Calculated properties

orthorhombic GaB3N2As2 (space group Amm2), in the unit cell of GaB3N2P2
functional: PBEsol
density of states within about 0.2 eV of the Fermi energy: 0.083 states/eV per atom

cubic magnesium oxide (MgO) (space group Fm-3m), uniaxial strain ∥ [111]: -1.6%
functional: PBE
calculated min. direct gap: 5.104 eV
observed: unstrained MgO (rock-salt, Fm-3m): band gap = 7.8 eV (approximate)

rhombohedral BaPb3 (space group R-3m)
functional: LDA
mean atomic volume: 31.3 Å3/atom

monoclinic ordered NiGe0.5Si0.5 (space group P21)
functional: MACE-MPA-0 (machine-learned potential)
bulk modulus B: 157 GPa

TaNb3Bi4 (space group Pmm2)
functional: PBE
mean atomic volume: 23.3 Å3/atom

Cr4C3N (space group Pm-3m)
functional: LDA
remark: not the ground state
magnetic moment per atom: 0.40 μ_B/atom

trigonal In3NPAs (space group P3m1)
functional: PET-MAD-S 1.6 (machine-learned potential)
remark: without LO-TO splitting
top zone-centre optical mode: 514 1/cm

tetragonal IrCoAl2 (space group P4/mmm)
functional: PBEsol
magnetic moment per atom: 0.05 μ_B/atom

monoclinic CaScGa8 (space group C2/m)
functional: PET-OMat-S (machine-learned potential)
formation energy per atom: -0.28 eV/atom

SnV2S6, freestanding sheet
functional: WC
magnetic moment per atom: 0.21 μ_B/atom

Au3TaSe3S (space group R3m)
functional: SevenNet-l3i5 (machine-learned potential)
mean atomic volume: 30.4 Å3/atom

tetragonal yttrium niobate (YNbO4) (space group P-4m2)
functional: GW (G0W0@LDA)
calculated min. direct gap: 3.261 eV
observed: YNbO4 (monoclinic fergusonite, C2/c): band gap = 4.55 eV (powder, UV-vis diffuse reflectance)

monoclinic ordered Hf0.5Zr0.5S2 (space group C2/m), +1% equibiaxial strain in (100)
functional: HSE06@PBE
calculated min. direct gap: 1.749 eV

PtAsF, freestanding sheet, +1.5% in-plane uniaxial strain perpendicular to the shortest lattice vector
functional: PBEsol
remark: doubtful
electron affinity: 4.22 eV

orthorhombic ordered Hf0.25Zr0.75O2 (space group Pmm2), +2% equibiaxial strain in (100)
functional: PBEsol
hole effective mass (harmonic mean over directions): 1.206 m_0
energy difference ΔE with respect to the unstrained lattice: 7.167 meV/atom
half-trace of the in-plane stress tensor (compression negative): 5.260 GPa

Ge2S2SeTe (space group P3m1)
functional: r2SCAN+rVV10
remark: doubtful: it includes the strain energy of another functional's geometry
formation energy per atom: -0.14 eV/atom

hexagonal LaIr3Ge2 (space group P6/mmm), uniaxial strain ∥ [1-100]: +1.5%
functional: AM05
density of states within about 0.2 eV of the Fermi energy: 0.329 states/eV per atom
energy difference ΔE with respect to the unstrained lattice: 3.356 meV/atom
σ (uniaxial, tension positive): 4.042 GPa

tetragonal Zr2CN (space group P4/mmm), uniaxial strain ∥ [100]: +1.5%
functional: LDA
remark: doubtful: it includes the strain energy of another functional's geometry
energy difference ΔE with respect to the unstrained lattice: 6.208 meV/atom

monoclinic Sr2RuSnO6 (space group C2/m), uniaxial strain ∥ [001]: +2%
functional: SevenNet-l3i5 (machine-learned potential)
mean atomic volume: 13.3 Å3/atom

GaInN2 (space group P3m1)
functional: PBEsol
calculated min. direct gap: 0.174 eV
observed: In0.5Ga0.5N (alloy, wurtzite, P63mc): band gap = 1.75 eV (film, 295 K, optical absorption)

cubic Mg3Ag2Te4 (space group P-43m)
functional: HSE06@PBE
calculated min. direct gap: 1.722 eV

TiW2 (space group Cmmm), +0.75% biaxial strain in the (001) plane
functional: MACE-MPA-0 (machine-learned potential)
mean atomic volume: 16.2 Å3/atom

monoclinic CrMoN2 (space group Cm)
functional: PBEsol
mean atomic volume: 8.9 Å3/atom

rhombohedral ScTiH4 (space group R-3m)
functional: PET-MAD-S 1.6 (machine-learned potential)
bulk modulus B: 108 GPa